Computed values

According to revTPSS, CsSnClI2 in Pmmm (remark: doubtful: it includes the strain energy of another functional's geometry) has a formation energy of -1.18 eV per atom.

At the LDA level, ZrIr4Ga in F-43m shows a lattice constant a of 7.249 Å, a density of 16.22 g/cm³ and a mean distance to the nearest neighbour of 2.703 Å.

At the PBE level, Cd3Mg2S4Se in R3m shows a hole mass (harmonic mean over directions) of 0.430 m_e.

At the MACE-MPA-0 (machine-learned potential) level, calcite-type GaBO3 (+2% equibiaxial strain in (0001)) shows a volume of 9.2 Å³ per atom. As measured, unstrained GaBO3 (R-3c) has a volume of 8.53 Å³/atom (100 K, diffraction).